Bi$_3$V$_3$N$_8$ (Pm) was studied in GGA-PBE, where its mean atomic volume equals 17.5 Å³/atom.

NbP (P6$_3$/mmc) was studied in GGA-PBEsol, where its D$_{calc}$ equals 6.631 g cm⁻³, its average nearest-neighbor distance equals 2.523 angstrom, its a equals 3.273 angstrom, its cell length c equals 6.690 angstrom and its mean distance between the phosphorus site and the 6 closest atoms equals 2.523 angstrom. Experimentally, NbP (tetragonal, I41md) has a density of 6.5 g/cm³ (298 K).

PdTe$_2$ (Pbca) (at a pressure of 1 GPa) was studied in GGA-PBEsol, where its D$_{calc}$ equals 8.545 g cm⁻³, its average nearest-neighbor distance equals 2.697 angstrom and its shortest interatomic distance involving Pd equals 2.697 angstrom. As measured, PdTe2 (CdI2 type, P-3m1) at ambient pressure has a density of 8.29 g/cm³ (polycrystal).

TiNb$_2$N$_3$ (I4/mmm) was studied in SCAN, where its calculated band-gap energy equals 0.00 eV.

Sn$_3$GeO$_4$ (Cm) (+2% [001] uniaxial strain) was studied in HSE06@PBE, where its calculated band-gap energy equals 1.03 eV.

NbWSi (P-62m) was studied in MS2 (remark: doubtful: it includes the strain energy of another functional's geometry), where its formation energy equals -0.36 eV/atom.

TiN (P6$_3$/mmc) was studied in GGA-PBE (remark: doubtful), where its mean magnitude of the group velocity on the Fermi surface equals 3.705 10⁵ m/s.

AlIn2N3 (P-3m1) was studied in PET-OMAD-S (machine-learned potential), where its mean atomic volume equals 11.1 Å³/atom.

ε-TiH$_2$ (I4/mmm) was studied in WC, where its calculated band-gap energy equals 0.00 eV. In the lab, TiH2 (phase not stated) shows a band gap of 0 eV (a metal, no gap).

anatase TiO$_2$ (+2% strain along [001], no Poisson relaxation) was studied in GFN1-xTB (tight binding), where its minimum optical phonon frequency ω$_{min}$ at the Γ point (imaginary modes negative) equals -98.73 cm⁻¹.

Within MACE-MPA-0 (machine-learned potential), HfTiO$_4$ (P$\bar{4}$m2) is found to have a mean atomic volume of 10.7 Å³/atom.

Within r²SCAN, SrNi2BiP (I4mm) is found to have a D$_{calc}$ of 7.291 g cm⁻³, an average nearest-neighbor distance of 2.497 angstrom, an a of 3.990 angstrom, a cell length c of 12.73 angstrom and a mean distance between the nickel site and the 2 closest atoms of 2.212 angstrom.

SiGe (Cm) was studied in DFT-LDA, where its calculated band-gap energy equals 0.40 eV. As measured, Si0.5Ge0.5 (alloy, amorphous) has an optical gap of 1.45 eV (film, hydrogenated a-Si,Ge:H, about 50 at.% Ge, glow discharge, Tauc plot).

Within GGA-PBEsol, TiRu$_2$Ag (P4/mmm) is found to have a formation energy of 0.04 eV/atom.

Within GGA-PBEsol, GeSc2SeTe3 (Imm2) (-1.5% uniaxial strain along [001]) is found to have a maximum first-shell Se–neighbour separation r$_{max}$ of 2.866 angstrom and a mean lateral strain ε$_{lat}$ of 0.118 %.

Within GGA-PBE, SnSi$_2$O$_6$ (C222) is found to have a calculated direct band gap of 3.494 eV.

A sheet of HfPtS2Se2 was studied in SCAN, where its average electron effective mass equals 0.40 mₑ.

Within Stillinger-Weber (force field), Hg$_4$SSe$_2$Te (Pm) is found to have a minimum optical phonon frequency ω$_{min}$ at the Γ point (imaginary modes negative) of 43.11 cm⁻¹.

Within SevenNet-0 (machine-learned potential), HfZr$_3$C$_2$Ge$_2$ (Cmm2) (remark: doubtful: it relaxed to a cell whose proportions differ from the given one's by over 8%) is found to have a formation energy of -0.24 eV/atom.

Within GGA-PBE, Hf4S5Se2Te (Cm) is found to have a mean atomic volume of 25.2 Å³/atom.

Within PBE0, TlInTi$_2$S$_6$ (Pmm2) (remark: doubtful: the step to a band edge, which was taken from another method's bands, may not hold here) is found to have a calculated direct band gap of 1.900 eV.

Hg3Zn3S5Se (P3m1) (-1% biaxial strain in the (0001) plane) was studied in HSE, where its calculated band-gap energy equals 0.52 eV.

Within MACE-MPA-0 (machine-learned potential), CoPt$_2$NiSi$_4$ (Pm) is found to have a formation energy of -0.60 eV/atom.

Within GGA-PBEsol, Zn$_5$S$_4$Se (Cm) is found to have a calculated direct band gap of 1.809 eV.

Ti$_2$RuIrO$_8$ (Cmm2) (-2% [010] uniaxial strain) was studied in GGA-PBE, where its a equals 6.562 angstrom, its lattice parameter b equals 6.459 angstrom, its cell length c equals 6.056 angstrom, its D$_{calc}$ equals 6.690 g cm⁻³, its average nearest-neighbor distance equals 1.944 angstrom and its d$_{min}$(Ti–first shell) equals 1.926 angstrom.

YScO$_3$ (R$\bar{3}$c) was studied in SevenNet-l3i5 (machine-learned potential), where its mean atomic volume equals 12.8 Å³/atom.

Within GGA-PBE, SnSiGeO$_6$ (P1) (biaxially strained by -1.5% in the (001) plane) is found to have an average electron effective mass of 0.49 mₑ.

Within GGA-PBEsol, Fe9PtPdNi (Amm2) is found to have a density of states N(E) averaged over approximately E$_F$ ± 0.4 eV of 1.179 states/eV per atom, a spin polarization near the Fermi level of -36.02 % and a highest spin moment of any atom of 2.607 μ_B.

Within SevenNet-0+D3(BJ) (machine-learned potential), NaNbO$_3$ (R3c) is found to have a mean atomic volume of 12.2 Å³/atom. As measured, it has a volume of 11.93 Å³/atom (84 K, diffraction).

CaCuHfO$_4$ (I4mm) was studied in SevenNet-l3i5 (machine-learned potential) (remark: without LO-TO splitting), where its top zone-centre optical mode equals 674 cm⁻¹.

T2-MgAl$_2$C$_2$ (biaxially strained by -1.2% in the (0001) plane) was studied in GGA-PBE, where its harmonic average of the effective mass of holes over crystal directions equals 0.611 mₑ, its E$_{strain}$ equals 4.126 meV per atom and its mean in-plane stress σ$_∥$ (positive = tensile) equals -4.994 GPa.

TiTaGe$_2$ (R$\bar{3}$m) was studied in MACE-MPA-0 (machine-learned potential), where its minimum optical phonon frequency ω$_{min}$ at the Γ point (imaginary modes negative) equals 133.1 cm⁻¹.